Q: What does HSE12s give for a thin film exposing the (110) face of ScPtGaAl (thickness ≈ 12 Å, indices referred to the ordered cell)?
A: The calculated E_g is 0.0 eV.

Q: What does DFT-LDA give for YbVO4 (I41/amd)?
A: The calculated E_g is 0.0 eV.
Experimentally, it has a band gap of 3.79 eV (optical absorption).